Calculated properties

Task: estimate the DFT (r2SCAN) result for CsGeCl3 in Pm-3m (constrained to the CsGeBr3 lattice).
Answer: incompressibility 15 GPa

Task: estimate the SevenNet-l3i5 (machine-learned potential) result for Ta4N5 in I4/m ((110) biaxial strain, ε = +2%).
Answer: average volume per atom 11.6 A^3/atom

Q: What does GW (G0W0@PBEsol) give for InAlO3 in R3c?
A: The calculated minimum direct energy gap is 3.848 eV.

Q: What does DFT (PBEsol) give for InGa3Al2P6 in Cm?
A: The average volume per atom is 21.3 A^3/atom.

Task: estimate the DFT (PBEsol) result for half-Heusler ErNiSb in F-43m (remark: doubtful).
Answer: electronic density of states near the Fermi level (within about 0.2 eV) 1.618 states/eV per atom and spin polarization near the Fermi level -82.46 %

Q: What does PET-MAD-S 1.6 (machine-learned potential) give for TiTaNb2N4 in P3m1?
A: The average volume per atom is 10.4 A^3/atom.

When WSSe (alloy, P63/mmc) is measured, the optical gap is 1.77 eV (1 layer, micro-photoluminescence peak).
Task: estimate the DFT (PBEsol) result for WSSe in P-3m1 ((0001) in-plane biaxial strain of +2%, no out-of-plane cell relaxation).
Answer: calculated minimum direct energy gap 0.905 eV

As measured, Au2O3 (Fdd2) has a volume of 12.95 Å³/atom (diffraction).
Task: estimate the DFT (PBE) result for Au2O3 in Fdd2.
Answer: average volume per atom 13.9 A^3/atom

Q: What does PBE+D3(BJ) give for CuSO4 in F-43m?
A: The magnetic moment per atom is 0.17 Bohr magnetons per atom.

Task: estimate the PBE+D3(BJ) result for Sb in Cmce (pressurized to 2 GPa).
Answer: electronic density of states near the Fermi level (within about 0.4 eV) 0.339 states/eV per atom

Task: estimate the rev-vdW-DF2 result for WReTe4 in P-6m2.
Answer: magnetic moment per atom 0.07 Bohr magnetons per atom

Task: estimate the DFT (PBE) result for Cs4ZrSnI12 in R-3m ((11-20) biaxial strain, ε = +1.5%).
Answer: strain energy per atom 0.818 meV/atom and ⟨σ_∥⟩ (tension positive) 0.187 GPa